## cadmium cyanamide (CdCN₂) (R3̄m, No. 166)
HSE06 results
formation energy: 0.1 eV per atom

## magnesium zinc oxide Mg₄Zn₃O₇ (R3, No. 146), silver atom occupying a zinc lattice site (Ag_Zn), 1/6 substitution
r2SCAN results
lattice constant a: 7.985 Å
lattice constant c: 7.386 Å
mean distance from the doped site to its 6 nearest neighbours: 2.258 Å
change in volume per atom: 2.455 %

## Ti₃PdAl₂ intermetallic, film with its surfaces parallel to the (100) planes, film thickness ca. 10 Å, Miller indices {110} referred to the underlying tetragonal lattice
r2SCAN results
work function: 4.1 eV

## KPO₂H₂ (C2/c, No. 15), germanium atom occupying a phosphorus lattice site (Ge_P), 1/4 substitution
PBEsol results
calculated widest gap near the Fermi level: 4.542 eV
calculated gap between filled and empty levels: 0.313 eV

## Ta2V3W (R-3m), neutral Ta-on-V antisite, 24-atom cell
HISS+SOC results
density of states within about 0.4 eV of the Fermi level: 0.361 states/eV per atom

## barium molybdate (BaMoO₄) (P2₁/m, No. 11)
HSE06 results
calculated band gap: 5.8 eV
observed: BaMoO4 (scheelite, I41/a): optical gap = 4.3 eV (powder, solid-state synthesis at 900 C, crystallite size 154 nm, UV-Vis absorption)

## CrFe8Ga3 (P-1), middle pair
PBEsol results
remark: doubtful
shortest distance between the two Cr atoms: 3.460 Å

## cadmium mercury zinc sulfide Cd₂HgZn₃S₆ (P3m1, No. 156), arsenic atom occupying a sulfur lattice site (As_S) (next to 1 Hg and 3 Zn), 1/18 substitution
r2SCAN results
lattice constant a: 3.969 Å
lattice constant c: 19.86 Å
mean distance from the doped site to its 4 nearest neighbours: 2.452 Å
change in volume per atom: 0.600 %

## Y4SbBi3 (P2/c), neutral Y vacancy (next to 4 Bi and 2 Sb), 32-atom cell, from the pure elements
LDA results
remark: doubtful: it includes the strain energy of another functional's geometry
formation energy: 4.5 eV

## niobium molybdenum aluminum nitride Nb₂MoAl₃N₆ (P3m1, No. 156), neutral niobium-on-aluminum antisite defect (Nb_Al) (site 1 of 3), 48 atoms per supercell
HSE06 results
density of states within about 0.4 eV of the Fermi level: 0.264 states/eV per atom

## CoTe2 (C2/m), (100) surface, 9.6 Å film
PBEsol+DMFT results
largest lasting moment of a d shell in the paramagnet: 0.361 μB
largest instantaneous moment of a d shell: 1.407 μB
mass enhancement of the quasiparticles: 1.552

## Cd3HgO4 (Pmn21), (010) surface, 12.7 Å film
PBEsol results
electron affinity: 5.8 eV

## Ba3LaSn2O9 (P-3m1), neutral Ba vacancy (site 1 of 2), 30-atom cell, from the pure elements
SevenNet-0 (machine-learned potential) results
formation energy: 8.6 eV

## hafnium titanium vanadium nitride HfTi₃VN₅ (Cm, No. 8), neutral missing titanium atom (Va_Ti) (site 3 of 3), 30-atom cell, μi = μi(pure element)
r2SCAN results
remark: doubtful: the cells may be in different spin or electronic states, so their differences needn't come from the stated change
formation energy: 2.2 eV

## LaInAl intermetallic (P6̄m2, No. 187), neutral missing aluminum atom (V_Al), 36 atoms per supercell
PBEsol results
density of states within about 0.4 eV of the Fermi level: 0.601 states/eV per atom

## MgHf₃Pd₄ intermetallic (P4/mmm, No. 123), neutral missing palladium atom (V_Pd), 32 atoms per supercell
PBEsol results
density of states within about 0.4 eV of the Fermi level: 0.847 states/eV per atom

## LaCoPoO6 (P312), (11-20) surface, 10.4 Å film
HSE06 results
electron affinity: 5.5 eV

## tetragonal strontium molybdate
rVV10+U results
volume: 15 Å³ per atom
observed: volume = 14.59 Å³/atom (diffraction)

## Cu2GeS3 (Imm2), Si substituting for Ge, 1 in 5
r2SCAN results
density of states within about 0.4 eV of the Fermi level: 0.109 states/eV per atom

## calcium niobium oxide Ca₆NbO₈ (I4/mmm, No. 139), neutral interstitial carbon (Cᵢ), 30 atoms per supercell
PBEsol results
density of states within about 0.4 eV of the Fermi level: 0.008 states/eV per atom

## Pd₅AgZn₄ intermetallic (P4/mmm, No. 123), (101) surface, 11.4 Å thin film
PBEsol results
density of states within about 0.2 eV of the Fermi level: 0.300 states/eV per atom

## LaRhSn2 (R-3m), Pd substituting for Rh, 1 in 8
r2SCAN results
lattice constant a: 4.500 Å
lattice constant c: 16.88 Å
mean distance from the doped site to its 6 nearest neighbours: 2.762 Å
change in volume per atom: 0.374 %

## calcium cobalt copper nitride Ca₂CoCuN₂ (Pmmm, No. 47), iridium atom occupying a cobalt lattice site (Ir_Co), 1/4 substitution
r2SCAN+rVV10 results
remark: doubtful: it includes the strain energy of another functional's geometry
substitution energy: 0.1 eV

## γ-iron disilicide
PET-OMAD-S (machine-learned potential) results
volume: 13 Å³ per atom
observed: FeSi2 (P4/mmm): volume = 12.88 Å³/atom (diffraction)